First-principles data

Compound & Space group & Case & Functional & Result & expt. \\
\hline
KMnO2 & Pmc21 & - & r2SCAN+U & formation energy per atom -1.95 eV per atom & - \\
Tl2PbTeBr2 & I4/mmm & - & r²SCAN & mass density 6.86 g/cm3; formation energy ΔE_cp relative to the most competing phases 30 meV atom⁻¹; cohesive energy (E_coh) 2.77 eV per atom & - \\
Ta2Mo3B4 & P-4m2 & no spin & GGA-PBE & mass density 11.18 g/cm3; cohesive energy (E_coh) 7.28 eV per atom; Fermi-level density of states 0.39 per eV per atom & - \\
KTh2Se6 & Immm & - & r²SCAN & formation energy per atom -1.70 eV per atom & - \\
FeCrSeO6 & P312 & - & r2SCAN+U & magnetic moment 0.22 μB per atom & - \\
Li3MgO(PO4) & Pna21 & - & DD-r2SCANH & energy by which the lowest direct gap exceeds the band gap with the DD-r2SCANH functional 0.11 eV & - \\
Mn5O4F2 & C2 & - & r2SCAN+U & atomic volume 12.9 Å³ per atom & - \\
YHf2TiN4 & P63/mmc & - & r²SCAN & atomic volume 11.8 Å³ per atom & - \\
Sr4FeBe(CN)4 & C2/m & - & r²SCAN & atomic volume 16.8 Å³ per atom & - \\
Sr2TmNbO6 & Imm2 & - & r²SCAN & atomic volume 14.2 Å³ per atom & - \\
LaAu2Sb & P63/mmc & - & r²SCAN & K_0 85 GPa & - \\
ilmenite-type lithium metaarsenate & - & - & r2SCANh & atomic volume 9.4 Å³ per atom & volume 9.48 Å³/atom (diffraction) \\